According to GGA-PBEsol, Ba4PbO5 in I4, No. 79 (remark: doubtful) has an electron effective mass m* of 0.68 m₀. At the PET-MAD-S 1.6 (machine-learned potential) level, ordered Cd2Se0.5S0.5Po in Ama2, No. 40 shows a cell volume per atom of 32.2 Å³ per atom. At the MACE-MPA-0 (machine-learned potential) level, GeSi5 in P2/c, No. 13 (+1% (001) biaxial strain) shows a cell volume per atom of 21.1 Å³ per atom. At the r²SCAN+D3(BJ) level, C30H32N2O2 in P-1, No. 2 (remark: doubtful: two programs disagree under rVV10) shows a unit-cell parameter b of 8.137 Å. At the GGA-PBEsol level, HfTaAl in P63/mmc, No. 194 (remark: without LO-TO splitting) shows a highest-frequency Γ mode without LO–TO splitting of 343 1/cm. According to GGA-PBEsol, Li3YSb2 in P-3m1, No. 164 has a cell volume per atom of 20.6 Å³ per atom. Experimentally, SiO2 (P41212) has a = 4.97, c = 6.93 Å (low cristobalite) and a density of 2.26 g/cm³ (cristobalite, X-ray density, phase in fly ash sintered at 1200 C, X-ray diffraction). At the HSE level, low cristobalite (silicon dioxide) shows a unit-cell parameter a of 5.064 Å, a lattice constant c of 7.077 Å, a mass per unit volume of 2.199 g/cc and an average nearest-neighbor distance ⟨dNN⟩ of 1.609 Å. According to CHGNet 0.3.0 (machine-learned potential), Ba3RhC3N3 in P63/m, No. 176 (at 6 GPa) has a cell volume per atom of 18.4 Å³ per atom. At the rev-vdW-DF2 level, H2Ca2O3 in P-3m1, No. 164 shows an electron effective mass m* of 0.52 m₀. At the GGA-PBEsol level, ordered TiMnIrGa0.5Al0.5 in P-4m2, No. 115 (lattice fixed to that of Ti2Mn2Co2GaAl) shows a near-Fermi-level density of states (DOS, window half-width ≈ 0.2 eV) of 0.773 states/eV per atom, a spin polarisation near the Fermi level of -79.83 %, a highest spin magnetic moment among all atomic sites of 0.923 μ_B, a MAE (positive for easy axis) of 0.002 meV atom⁻¹, a magneto-crystalline anisotropy energy (MAE) per volume (positive values favour an easy axis) of 0.026 MJ/m³ and an orbital part of the moment on the most strongly magnetic element of 0.077 μ_B. According to vdW-DF3-opt2, Sc3Au2Zn2Ge2 in Cm, No. 8 has a cell volume per atom of 17.7 Å³ per atom. According to AM05, FeCoPtMn5 in Pmm2, No. 25 (lattice fixed to that of FeCoPtNi5) (remark: doubtful) has a magnetization M of 0.31 μB/atom. When FeAl (Pm-3m) is measured, the ordered moment is 0 μB (for Fe). According to DFT-LDA, FeAl in Pm-3m has a near-Fermi-level density of states (DOS, window half-width ≈ 0.2 eV) of 1.148 states/eV per atom, a Fermi velocity averaged over the Fermi surface of 3.118 10⁵ m/s, a spin polarisation near the Fermi level of -63.27 % and a highest spin magnetic moment among all atomic sites of 0.646 μ_B. At the optB86b-vdW level, K2CN2 in C2/m shows a cell volume per atom of 17.7 Å³ per atom. At the HSE level, In2Al4As5Bi in P3m1, No. 156 shows a unit-cell parameter a of 4.177 Å, a lattice constant c of 20.66 Å, a mass per unit volume of 4.899 g/cc, an average nearest-neighbor distance ⟨dNN⟩ of 2.516 Å, a shortest center-to-vertex distance in the Bi coordination polyhedron of 2.647 Å and a maximum first-shell bond length around bismuth of 2.728 Å. At the PET-OMat-S (machine-learned potential) level, Ir5CoAl4 in P4/mmm, No. 123 shows a bulk elastic modulus of 230 GPa. At the r²SCAN level, Nb4W2Mo3 in P-3m1, No. 164 shows a cell volume per atom of 16.7 Å³ per atom. In the lab, V5Ge3 (P63/mcm) shows a volume of 14.23 Å³/atom (diffraction). At the CHGNet 0.3.0 (machine-learned potential) level, V5Ge3 in P63/mcm shows a cell volume per atom of 14.1 Å³ per atom. According to HSE12s, KHgCl3 in Pm-3m, No. 221 (remark: without LO-TO splitting) has a highest-frequency Γ mode without LO–TO splitting of 226 1/cm. According to mTASK, Li4CuBr5 in R3m has a mh* (harmonic average over directions) of 1.641 m₀. According to GGA-PBEsol, ordered W0.5Mo0.5CrC in Pm, No. 6 has a bulk elastic modulus of 314 GPa. When HfS2 (P-3m1) is measured, the density is 6.03 g/cm³. According to HSE06+D3, hafnium disulphide in P63/mmc, No. 194 has a mass per unit volume of 5.946 g/cc, an average nearest-neighbor distance ⟨dNN⟩ of 2.550 Å, a unit-cell parameter a of 3.511 Å, a lattice constant c of 12.69 Å and a shortest interatomic distance involving Hf of 2.550 Å. According to r²SCAN, Hf6NO in P-3, No. 147 (-1% (0001) biaxial strain) has a near-Fermi-level density of states (DOS, window half-width ≈ 0.4 eV) of 0.467 states/eV per atom, a ΔE vs. the undeformed cell of 3.268 meV atom⁻¹ and an average in-plane stress (σxx + σyy)/2 (tensile > 0) of -3.124 GPa. At the HSE level, Ta2Ru in C2/m, No. 12 (uniaxially strained by +2.4% along [100], zero transverse strain) shows a computed energy band gap of 0.00 eV.